DFT results

Compound, Symmetry, System, Theory, Remark, Result, lab value
zirconium triselenide (ZrSe3), P2_1/m, "atomically thin sheet, 1 layer", PBE+D3(BJ), -, mean distance to the nearest neighbour 2.558 Å; height between the outermost atoms 6.204 Å; lattice constant a 3.730 Å; lattice constant b 5.386 Å, -
CoRu, R-3m, "(11-20) facet, 6.4 Å film", DFT-PBEsol, -, calculated band gap 0.00 eV, -
ScOs2, P6_3/mmc, "hafnium incorporated on the scandium sublattice, 1 in 12", DFT-r2SCAN, -, density of states within about 0.4 eV of the Fermi level 0.850 states/eV per atom, -
rutile TiO2, P42/mnm, "P substituting for O, 1 in 16", DFT-PBE, -, substitution energy 6.61 eV, -
calcite-type indium(III) borate, R-3c, -, DFT-PBE, -, volume 10.9 Å³ per atom, "volume = 10.36 Å³/atom (296 K, diffraction)"
ScVGe2, Pmn2_1, -, DFT-PBE, -, volume 16.8 Å³ per atom, -
ordered PbS0.6Se0.4, R-3m, "(11-20) facet, 4.2 Å film", PET-OMat-S (machine-learned potential), -, surface energy 0.18 J/m², -
NaCu4Sb2, R-3m, "(11-20) facet, 4.3 Å film", DFT-r2SCAN, doubtful, work function 4.21 eV, -
CsCl-type MgAg, -, "(110) facet, 11.6 Å film", PBEsol+D3, -, density of states within about 0.2 eV of the Fermi level 0.343 states/eV per atom, -
tetrachlorotitanium (TiCl4), P2/c, -, PBE+D3(BJ), -, calculated band gap 2.40 eV, -
TaNbO5, Pmc21, "N substituting for O (next to 1 Nb and 2 Ta), 1 in 20", DFT-PBEsol, -, substitution energy 4.41 eV, -
cadmium(II) selenide (CdSe), -, "film, in (10-10) orientation,, about 8 Å thick", SCAN, -, calculated smallest direct gap 1.626 eV, -
SbBr3, R-3, "sheet, 1 layer", PBE0@PBE, -, ionization energy 7.82 eV, -
tungsten digermanide (WGe2), I4/mmm, "(100) facet, 8.4 Å film", r2SCAN+rVV10, -, work function 4.88 eV, -
ordered InP0.5Sb0.5, P3m1, "(11-20) facet, 8.9 Å film", DFT-r2SCAN, -, electron affinity 3.82 eV, -
Bi3SbSe2Te4, -, "neutral tellurium monovacancy (next to 1 Bi and 2 Sb) in a sheet, 20-atom cell", DFT-PBE, doubtful, ionization energy 5.14 eV, -
MnP-type PdGe, Pnma, "(010) surface, 7.1 Å film", optB88-vdW, doubtful: it includes the strain energy of another functional's geometry, surface energy 1.31 J/m², -
ordered Ge1.5Si1.5N4, R3, "neutral silicon on the germanium site, 28-atom cell", DFT-PBEsol, -, mean outward shift of the defect site's first shell of neighbours -0.087 Å; largest shift of a host atom 0.093 Å, -
LaRu3SiSb, P-6m2, "(11-20) surface, 11.5 Å film", DFT-PBEsol, -, mean distance to the nearest neighbour 2.583 Å; distance between the film's outermost nuclei 10.66 Å; shortest distance between two atoms 2.379 Å, -
rhombohedral diindium trioxide, -, -, DFT-PBE, -, calculated band gap 1.02 eV, optical gap = 3.7 eV (corundum (α))
BaSrTi2O6, I4mm, -, DFT-PBEsol, -, density 5.615 g/cm³; mean distance to the nearest neighbour 2.082 Å; lattice constant a 5.564 Å; lattice constant c 7.960 Å; mean distance from Ba to its 12 nearest neighbours 2.794 Å; mean distance from Sr to its 12 nearest neighbours 2.794 Å, -
chlorargyrite (silver monochloride), -, "magnesium incorporated on the silver sublattice, 25% Mg", DFT-r2SCAN, -, calculated widest gap near the Fermi level 1.167 eV; calculated gap between filled and empty levels 0.000 eV, "undoped AgCl (rock-salt, Fm-3m): band gap = 3.2 eV (300 K, indirect)"
Bi2AsSb3Se4Te5, -, atomically thin sheet, DFT-HSE06, doubtful, electron affinity 4.27 eV, -
cubic CaZrO3, Pm-3m, -, DFT-PBE, -, highest zone-centre vibration of the computed cell 858.7 cm⁻¹, -
Nb2AlN3, C2/m, "(100) surface, 4.7 Å film", DFT-PBEsol, -, density of states within about 0.2 eV of the Fermi level 0.524 states/eV per atom, -
InBNSb, R3m, "(11-20) facet, 3.6 Å film", DFT-PBEsol, -, electron affinity 3.48 eV, -
ordered Sn0.25Si0.75, P3m1, "(11-20) facet, 8.1 Å film, hydrogen-capped", DFT-PBE, -, calculated band gap 1.52 eV, -
Hf4TiCN4, Cm, "neutral carbon on the nitrogen site (site 3 of 4), 30-atom cell", DFT-PBE, -, mean outward shift of the defect site's first shell of neighbours -0.018 Å; largest shift of a host atom 0.023 Å, -
CaMgAsBr, Pmm2, "phosphorus incorporated on the arsenic sublattice, 1 in 8", PET-OMAD-S (machine-learned potential), -, substitution energy -0.03 eV, -
tetragonal silver gallium disulfide, -, "(110) facet, 8.0 Å film", DFT-PBEsol, -, surface energy 0.44 J/m², -
Zn3SSe2, P63mc, "(10-10) surface, 3.4 Å film", DFT-PBE, -, ionization energy 5.73 eV, -
LaScBiAlO6, R3, -, AM05, -, calculated band gap 2.42 eV, -